{"compound": "CuSn", "space_group": "P6/mmm", "method": "PBE", "mass density [g/cm³]": 7.61, "energy relative to the most stable decomposition products [meV/atom]": 94, "E_coh [eV per atom]": 3.28, "D(EF) [per eV per atom]": 0.46}
{"compound": "rhombohedral Ba2AcPaO6 (barium actinium protactinium oxide)", "space_group": "R-3, No. 148", "method": "HSE06", "calculated lowest direct bandgap [eV]": 5.16}
{"compound": "rhombohedral Mg2Pd5HgPb2 intermetallic", "space_group": "R3m, No. 160", "method": "r2SCAN", "net spin moment [μ_B/atom]": 0.00}
{"compound": "Li3NiNCl", "space_group": "Pmm2", "method": "r2SCAN", "mass density [g/cm³]": 2.54, "E_coh [eV per atom]": 3.50, "D(EF) [per eV per atom]": 0.20}
{"compound": "rhombohedral Mg2Be2P2S", "space_group": "R-3m, No. 166", "method": "r2SCAN", "mass density [g/cm³]": 2.50, "energy relative to the most stable decomposition products [meV/atom]": 3, "E_coh [eV per atom]": 3.85}
{"compound": "orthorhombic RbNaTa2O6 (rubidium sodium tantalum oxide)", "space_group": "Amm2, No. 38", "method": "DD-r²SCANH with spin-orbit coupling", "minimum direct energy gap less the fundamental gap with the dielectric-dependent hybrid DD-r²SCANH [eV]": 0.33}
{"compound": "tetragonal Ba5Te4I6", "space_group": "P4/n, No. 85", "method": "r²SCAN+rVV10", "calculated Kane parameter Ep for the transition across the lowest direct bandgap [eV]": 3.20}
{"compound": "cubic Na2TlAs (sodium thallium arsenide)", "space_group": "Fm-3m, No. 225", "method": "r2SCAN", "clamped-ion dielectric permittivity ε(∞)": 28.88, "minimum optical vibrational frequency [cm^-1]": -11, "frequency of the highest optical mode at the Γ point (LO–TO splitting included) [cm^-1]": 174, "mean Born dynamical charge on Tl [e]": 3.47, "greatest of the three principal refractive indices": 5.37}
{"compound": "hexagonal BaPtBi intermetallic", "space_group": "P63/mmc, No. 194", "method": "PBEsol", "ΔHf [eV per atom]": -0.72}
{"compound": "CsGeBrCl2", "space_group": "Pna21", "method": "r2SCAN", "mass density [g/cm³]": 3.34, "energy relative to the most stable decomposition products [meV/atom]": 32, "E_coh [eV per atom]": 3.11}
{"compound": "NbS3-I", "space_group": "P-1", "method": "r²SCAN+D4", "smallest energy separation to the next band among states near the valence band maximum [eV]": 0.04, "minimum eigenvalue of the hole effective-mass tensor [mₑ]": 1.52, "maximum eigenvalue of the hole effective-mass tensor [mₑ]": 10.96, "splitting between the top two valence bands at the VBM [eV]": 0.60, "average in-plane mh* [mₑ]": 2.74}
{"compound": "hexagonal Rh3In intermetallic", "space_group": "P63/mmc, No. 194", "method": "r2SCAN", "mass density [g/cm³]": 11.64, "energy relative to the most stable decomposition products [meV/atom]": 57, "E_coh [eV per atom]": 4.88, "D(EF) [per eV per atom]": 0.62}
{"compound": "tetragonal ZrNb4 intermetallic", "space_group": "I4/mmm, No. 139", "method": "r2SCAN", "ΔHf [eV per atom]": 0.06}
{"compound": "tetragonal Zr3Re2In intermetallic", "space_group": "P4/mmm, No. 123", "method": "PBEsol", "electron-phonon resistivity at 300 K [μΩ·cm]": 27.1}
{"compound": "rhombohedral KCdI3 (potassium cadmium iodide)", "space_group": "R3c, No. 161", "method": "vdW-DF3-opt2", "ΔHf [eV per atom]": -0.89}
{"compound": "rhombohedral Tl2CaO2 (thallium calcium oxide)", "space_group": "R-3m, No. 166", "method": "r²SCAN+rVV10", "ΔHf [eV per atom]": -1.74}
{"compound": "KMgHg2P", "space_group": "P4/nmm", "method": "r²SCAN+rVV10", "ΔHf [eV per atom]": -0.45}
{"compound": "tetragonal Sr2H2IBr", "space_group": "P4mm, No. 99", "method": "r²SCAN+rVV10", "net spin moment [μ_B/atom]": 0.00}
{"compound": "monoclinic GaS (gallium sulfide)", "space_group": "C2/m, No. 12", "experiment": "GaS (P63/mmc): electronic permittivity = 7.2 (in the basal plane, at 295 K, by far-infrared transmission, on a single crystal)", "method": "r2SCAN", "clamped-ion dielectric permittivity ε(∞)": 5.83}
{"compound": "PaAs2", "space_group": "P4/nmm", "method": "r2SCAN", "net spin moment [μ_B/atom]": 0.00}
{"compound": "Fe2PtGe", "space_group": "F-43m", "method": "r2SCAN", "mass density [g/cm³]": 11.75, "energy relative to the most stable decomposition products [meV/atom]": 112, "E_coh [eV per atom]": 4.87, "D(EF) [per eV per atom]": 0.38}
{"compound": "triclinic AlSi7O5N7", "space_group": "P1, No. 1", "method": "r2SCAN", "mass density [g/cm³]": 2.78, "energy relative to the most stable decomposition products [meV/atom]": 49, "E_coh [eV per atom]": 6.17}
{"compound": "rhombohedral SbSeS", "space_group": "R3m, No. 160", "method": "anisotropic Eliashberg theory in PBEsol", "critical temperature within the anisotropic Migdal–Eliashberg formalism [K]": 9.2}
{"compound": "perovskite KMgF3", "space_group": "Pm-3m, No. 221", "experiment": "electronic permittivity = 1.85 (single crystal, infrared reflectivity at room temperature)", "method": "HSE06, on the structure from r²SCAN+rVV10", "optical dielectric constant ε∞ calculated with HSE06": 2.00}